[SevenNet-l3i5 (machine-learned potential)] Cu₃Ti₂ (No. 139), (001) biaxial strain, ε = +0.5%: volume = 14.0 Å^3/atom [expt.: unstrained Cu3Ti2 (I4/mmm): volume = 13.77 Å³/atom (diffraction)]
[LDA] Br₄I₂Sn₃ (No. 164), (0001) biaxial strain, ε = -1%: effective mass of electrons = 0.48 mₑ